{"compound": "As4 Ga8 P1 Sb3", "space_group": "Cm", "system": "neutral arsenic monovacancy (V_As) (site 4 of 4), 32-atom cell, from the pure elements", "method": "LDA", "remark": "doubtful: it includes the strain energy of another functional's geometry", "formation energy E_f [eV]": 3.0}
{"compound": "ZnCdSb2Te4Cl2", "space_group": "C2/m", "method": "HISS", "calculated energy gap [eV]": 1.6}
{"compound": "Ce1 Cl1 Te1", "space_group": "P4/nmm", "system": "(1 0 0) surface plane, 6.6 Å film", "method": "GGA-PBEsol", "mean distance to the closest neighbouring atom [Å]": 2.929, "geometric slab thickness excluding atomic radii [Å]": 7.076, "separation of the closest pair of atoms [Å]": 2.760}
{"compound": "sphalerite ZnTe", "system": "phosphorus-for-zinc substitution (P_Zn), 1 in 16", "method": "r2SCAN+rVV10", "total magnetic moment per cell [Bohr magnetons]": 1, "max. atomic spin moment ms [Bohr magnetons]": 0.423}
{"compound": "Cr1 Fe1 Y2", "space_group": "R3m", "system": "manganese-for-chromium substitution (Mn_Cr), 1 in 7", "method": "GGA-PBEsol", "substitutional energy [eV]": -0.5}
{"compound": "CsCl-type VRu", "system": "iron-for-vanadium substitution (Fe_V), 25% Fe", "method": "HSE", "D(E) averaged from about 0.4 eV below to about 0.4 eV above EF [states/eV per atom]": 0.392, "electron spin polarization in an energy window around EF [%]": 59.08, "total magnetic moment per cell [Bohr magnetons]": 6.857, "max. atomic spin moment ms [Bohr magnetons]": 3.746}
{"compound": "sillimanite (Al2SiO5)", "space_group": "Pnma", "system": "Ge substituting for Al (6-fold site), 1 in 8", "method": "TPSSh", "remark": "doubtful: a missing or small moment may come from starting with too little spin, or none", "calculated largest eigenvalue gap in the neighborhood of the Fermi level [eV]": 3.591, "calculated HOMO-LUMO gap [eV]": 0.000, "total magnetic moment per cell [Bohr magnetons]": 0.000, "max. atomic spin moment ms [Bohr magnetons]": 0.000, "experimental value": "undoped Al2SiO5 (Pnma): band gap = 9.1 eV (single crystal, XPS valence edge plus core-level electron energy loss onset)"}
{"compound": "Ag2 Ge1 S4 Sr1", "space_group": "I222", "method": "GGA-PBEsol", "Debye temperature from elastic constants [K]": 231.6}
{"compound": "Bi2 Rh2 Y1", "space_group": "Pmmn", "system": "neutral bismuth self-interstitial (Bi_i), 30-atom cell, from the pure elements", "method": "r²SCAN", "formation energy E_f [eV]": 2.2}
{"compound": "CsThS2F", "space_group": "P21/m", "system": "(100) surface, 7.9 Å film", "method": "GGA-PBEsol", "ionization energy [eV]": 5.2}
{"compound": "Cs2 F7 Pa1", "space_group": "C2/c", "system": "neutral fluorine monovacancy (V_F) (site 1 of 4), 40-atom cell, from the pure elements", "method": "r²SCAN", "remark": "doubtful: it includes the strain energy of another functional's geometry", "formation energy E_f [eV]": 4.3}
{"compound": "Au1 Bi1 Ni1 Sn1", "space_group": "P3m1", "system": "(11-20) surface plane, 8.4 Å film", "method": "optPBE-vdW", "vacuum work function [eV]": 4.6}
{"compound": "alpha-GeTe", "space_group": "R3m", "system": "chromium-for-germanium substitution (Cr_Ge), 6.25% Cr", "method": "r²SCAN", "length of lattice vector a [Å]": 4.180, "lattice constant c [Å]": 10.89, "average nearest-neighbor distance at the 6-coordinate dopant site [Å]": 2.945, "volume change per atom [%]": -1.827}
{"compound": "Am1 Cl3", "space_group": "P63/m", "system": "(0001) surface plane, 4.1 Å film", "method": "LDA+U", "ionization energy [eV]": 7.6}
{"compound": "Pt2 W1", "space_group": "Cmcm", "system": "(0 0 1) surface plane, 9.0 Å film", "method": "GGA-PBEsol", "E_surf [J m⁻²]": 2.3}
{"compound": "BaMgBiH", "space_group": "P3m1", "system": "(11-20) surface, 12.0 Å film", "method": "SCAN", "remark": "doubtful: it includes the strain energy of another functional's geometry", "E_surf [J m⁻²]": 0.6}
{"compound": "Ag1 Ba1 In1 Mg2", "space_group": "I4mm", "method": "MS-PBEl", "remark": "doubtful: it includes the strain energy of another functional's geometry", "formation energy per atom [eV/atom]": -0.3}
{"compound": "Ir1 O4 Rb4", "space_group": "I4/m", "method": "r²SCAN", "remark": "not the ground state", "calculated largest eigenvalue gap in the neighborhood of the Fermi level [eV]": 0.917}
{"compound": "Nb10 O1 Se3", "space_group": "Amm2", "method": "rVV10", "remark": "doubtful: the cell and its end members may not have kept one structure", "energy of mixing ΔE_mix (reference states: Nb5O2 and Nb5Se2, both in space group I4/mmm) [meV per atom]": 49.64}
{"compound": "Nb1 Ta1 W6", "space_group": "Imm2", "system": "(0 1 0) surface plane, 4.5 Å film", "method": "SevenNet-l3i5 (machine-learned potential)", "E_surf [J m⁻²]": 3.2}
{"compound": "Ba1 Ge2 Ru2", "space_group": "Fddd", "system": "neutral ruthenium self-interstitial (Ru_i), 30-atom cell", "method": "r²SCAN", "D(E) averaged from about 0.4 eV below to about 0.4 eV above EF [states/eV per atom]": 0.432}
{"compound": "Ba1 Cu1 Si1", "space_group": "P213", "method": "PET-MAD-S 1.6 (machine-learned potential)", "modulus of rigidity (Hill average) [GPa]": 25.70, "VRH-averaged elastic modulus E [GPa]": 67.06, "single-crystal elastic constant C11 [GPa]": 87.71, "single-crystal elastic constant C12 [GPa]": 42.05, "single-crystal elastic constant C44 [GPa]": 27.81, "Poisson's ratio from the Hill-averaged bulk and shear moduli": 0.305}
{"compound": "In2Ga2AlN5", "space_group": "Cm", "system": "Ge substituting for Al, 25% Ge", "method": "r²SCAN", "calculated largest eigenvalue gap in the neighborhood of the Fermi level [eV]": 0.979, "calculated HOMO-LUMO gap [eV]": 0.000}
{"compound": "C4 Mo1 Ta1 Zr2", "space_group": "P1", "system": "niobium-for-tantalum substitution (Nb_Ta), 1 in 4", "method": "r²SCAN", "remark": "doubtful: the cells may differ in a second way, such as a distortion that only some of them made, so their differences needn't come from the stated change", "substitutional energy [eV]": 0.1}